Computed values

Compound, Symmetry, System, Functional, Remark, Atomic volume [Å^3/atom], expt.
Hg2Cd4SeSTe4, "C222, no. 21", (001)-plane biaxial strain: -0.5%, GAM, -, 35, -
LuPO4, I41/a, -, HSE06, -, 10, LuPO4 (I41/amd): volume 11.45 Å³/atom (diffraction)
CuNCO, Cmcm, at 8 GPa, SevenNet-l3i5+D3(BJ) (machine-learned potential), -, 11, -
NiMn4C2As, "P-6m2, no. 187", (11-20)-plane biaxial strain: +0.8%, r²SCAN, doubtful, 11, -
TiHf4S5Se5, "P3m1, no. 156", (0001)-plane biaxial strain: +1%, rVV10, -, 24, -
Cd2Mg4Se3Te3, P3m1, -, PBEsol, -, 30, -
Mo2Ta3Nb4, "P-3m1, no. 164", at 4 GPa, r2SCAN+SOC, -, 17, -
Ru5Ir, "Cmmm, no. 65", (001)-plane biaxial strain: -2%, PBEsol, -, 13, -
Al5NiRhRu3, "P4mm, no. 99", -, PBEsol, -, 13, -
Co8Ir, "I4/mmm, no. 139", -, PET-OMat-S (machine-learned potential), -, 11, -
MoNb7, "P4/mmm, no. 123", -, PBEsol, -, 17, -
Bi2SnIn9, "P4/mmm, no. 123", (001)-plane biaxial strain: -1%, PBEsol, -, 27, -